Simulation summary

ordered LiBeP$_{0.5}$Sb$_{0.5}$ (space group P4mm) | DFT-PBEsol | frequency of the lowest Γ-point optical mode (negative values denote imaginary frequencies): 100.1 cm^-1
N$_2$TiZn (space group I-42d) | DFT-HSE06 | calculated band gap: 2.75 eV
Ca2AlGa3Te8 (space group Pm) | PBEsol+D3 (remark: doubtful: it includes the strain energy of another functional's geometry) | ΔE$_{mix}$ vs. Cccm CaAl$_2$Te$_4$ and Cccm CaGa$_2$Te$_4$: 0.414 meV per atom
VTi2Se4Te2 (space group C2/m) | DFT-HSE06 (remark: doubtful: it includes the strain energy of another functional's geometry) | ΔH$_f$: -1.01 eV atom⁻¹
Ba2SrCaS4 (space group P2/m) | revTPSS | calculated E$_g$ (direct): 2.226 eV
F$_6$KLiPd (space group P312), in the unit cell of RbLiPdF$_6$ | DFT-r2SCAN (remark: without LO-TO splitting) | highest phonon wavenumber at q = 0 (without LO–TO splitting): 602 cm^-1
ordered ZnSn$_{0.5}$Si$_{0.5}$O$_3$ (space group R3) | SevenNet-l3i5+D3(BJ) (machine-learned potential) | volume per atom: 10.0 Å³ per atom
Cu$_3$Ge (space group Pm-3m) | WC | ΔH$_f$: 0.01 eV atom⁻¹
AuCa$_2$N (space group R-3m) | HLE16 | electron effective mass: 0.32 mₑ
Ge$_3$Ni$_2$O$_8$ (space group C2/m) | revPBE0 | highest spin moment of any atom: 1.750 μB
CuNiTe (space group F-43m), -3% biaxial strain parallel to (001), zero out-of-plane strain | DFT-r2SCAN | average nearest-neighbor distance ⟨d$_{NN}$⟩: 2.472 angstrom | minimum distance from Ni to its nearest neighbors: 2.472 angstrom | longest Ni bond length in the first coordination shell: 2.472 angstrom
B$_6$GaIn$_2$ (space group R-3m) | DFT-PBEsol | ΔH$_f$: 0.48 eV atom⁻¹
AlPd (space group R-3m) | DFT-PBEsol | density of electronic states g(E) within roughly 0.4 eV on either side of the Fermi level: 0.324 states/eV per atom
W2Ru3Al (space group P4/mmm) | DFT-PBEsol | bulk resistivity × MFP, c direction: 12.68 10⁻¹⁶ Ω m²
MgPtSc (space group I4mm) | DFT-PBEsol | ΔH$_f$: -0.76 eV atom⁻¹
HfSSe$_3$Sn (space group Cm) | r2SCAN+D3(BJ) (remark: doubtful) | electron effective mass: 0.41 mₑ
AlB (space group R-3m), in the unit cell of MgB | BEEF-vdW | density of electronic states g(E) within roughly 0.2 eV on either side of the Fermi level: 0.224 states/eV per atom | Fermi-surface average of v$_F$: 12.34 10⁵ m/s
SnPb3STeSe2 (space group Pmm2) | optB88-vdW | volume per atom: 31.7 Å³ per atom
ordered Zn$_{0.5}$Hg$_{0.5}$Se$_{0.25}$Te$_{0.75}$ (space group P3m1) | DFT-PBEsol | volume per atom: 29.8 Å³ per atom
S$_2$Zr (space group I4/m) | DFT-HSE06 | calculated E$_g$ (direct): 2.054 eV
K$_2$PtSe$_2$ (space group Immm) | CAM-B3LYP | calculated band gap: 4.96 eV
Au$_5$Ta (space group C2/m) | vdW-DF3-opt1 | density of electronic states g(E) within roughly 0.2 eV on either side of the Fermi level: 0.409 states/eV per atom
AuTi$_2$V (space group P4/mmm) | DFT-r2SCAN | 300 K lattice-scattering resistivity in the basal plane: 24.69 micro-ohm cm | e-ph resistivity at 300 K (I ∥ c): 42.11 micro-ohm cm | electron-phonon coupling strength λ: 0.592 | mean free path of electrons at 300 K: 3.206 nm
SnTi$_2$ (space group I4/mmm) | optB88-vdW | volume per atom: 18.3 Å³ per atom; vs observed: SnTi2 (P63/mmc): volume = 17.81 Å³/atom (diffraction)
MoNiP$_2$ (space group P6$_3$/mmc) | HISS | density of electronic states g(E) within roughly 0.2 eV on either side of the Fermi level: 0.180 states/eV per atom
Cu$_3$Se$_3$TeV (space group R3m) | DFT-r2SCAN | hole effective mass m$_h$* harmonically averaged over directions: 0.520 mₑ
PbSn$_3$Te$_4$ (space group Cmmm) | DFT-HSE06 | volume per atom: 32.7 Å³ per atom
In$_3$Sc$_2$Te$_6$Y (space group C2/m) | r2SCAN+rVV10 | volume per atom: 31.2 Å³ per atom
ordered Sn$_{0.6}$Ge$_{0.4}$ (space group Imm2) | PET-OMat-S (machine-learned potential) | volume per atom: 31.4 Å³ per atom
F$_6$InKNaRb (space group F-43m) | DFT-PBEsol | electron effective mass: 0.57 mₑ
CsK2InCl6 (space group R3), +2% biaxial strain in the (0001) plane | DFT-HSE06 | calculated band gap: 5.20 eV
Ge$_2$LaO$_8$Ta (space group I-4m2) | DFT-r2SCAN | ρ: 6.481 g/cc | average nearest-neighbor distance ⟨d$_{NN}$⟩: 1.838 angstrom | lattice parameter a: 6.986 angstrom | length of lattice vector c: 6.228 angstrom | average of the 8 shortest interatomic distances from the La site: 2.418 angstrom